DFT results

Within GGA-PBEsol, K4SnP2 in R-3m is found to have an enthalpy of formation of -0.15 eV atom⁻¹.
Within PBEsol+D3(BJ), Mg4SSeTe2 in P-42m, No. 111 (remark: doubtful: it includes the strain energy of another functional's geometry) is found to have an enthalpy of formation of -1.01 eV atom⁻¹.
Within r²SCAN, BrMg2Sb in R-3m, No. 166 is found to have an enthalpy of formation of -0.82 eV atom⁻¹.
Within MACE-MPA-0 (machine-learned potential), ordered Zr0.6Ti0.4O2 in I4/mmm, No. 139 is found to have an enthalpy of formation of -3.20 eV atom⁻¹.
Within PBE+D3(BJ), O2SnZn in Imma, No. 74 is found to have an enthalpy of formation of -1.16 eV atom⁻¹.
spinel cadmium aluminum oxide was studied in r²SCAN (remark: doubtful: it includes the strain energy of another functional's geometry), where its enthalpy of formation equals -2.73 eV atom⁻¹. In the lab, it shows a formation enthalpy of -1917 kJ/mol (298 K, Kubaschewski's thermochemical tables).
ScAlO3 (scandium orthoaluminate) in R3c, No. 161 was studied in optB88-vdW (remark: doubtful: it includes the strain energy of another functional's geometry), where its enthalpy of formation equals -3.60 eV atom⁻¹.
Within GGA-PBEsol, VNbCN in P-6m2 is found to have an enthalpy of formation of -0.76 eV atom⁻¹.
C6SiSn5 in P31m, No. 157 was studied in GGA-PBEsol, where its enthalpy of formation equals 0.60 eV atom⁻¹.
Within PBE+D3, Ga2AlP3 in Cc (remark: doubtful: it includes the strain energy of another functional's geometry) is found to have an enthalpy of formation of -0.50 eV atom⁻¹.
C2NbV in P4/mmm, No. 123 was studied in GGA-PBE, where its enthalpy of formation equals -0.49 eV atom⁻¹.
AlInN3Y in P3m1, No. 156 was studied in GGA-PBEsol, where its enthalpy of formation equals -0.84 eV atom⁻¹.
Within DFT-LDA, Ag5PdSn2 in Pmm2, No. 25 is found to have an enthalpy of formation of -0.11 eV atom⁻¹.
C4HfMoTa2 in R3m, No. 160 was studied in r²SCAN+rVV10 (remark: doubtful: it includes the strain energy of another functional's geometry), where its enthalpy of formation equals -0.67 eV atom⁻¹.
Within GGA-PBE, NbO6Sr2Ti in I4/m, No. 87 is found to have an enthalpy of formation of -3.04 eV atom⁻¹.
Within PBEsol+D3, MgO (magnesium monoxide) in P4/nmm, No. 129 is found to have an enthalpy of formation of -2.31 eV atom⁻¹. When MgO (periclase) is measured, the formation enthalpy is -143.81 kcal/mol (single crystal, 298.15 K, macrocrystal).